First-principles data

When LaBi₂O₄I (space group P4/mmm) is calculated with r²SCAN+rVV10, the V/N is 19.3 Å3/atom. In the lab, it shows a volume of 19.32 Å³/atom (diffraction).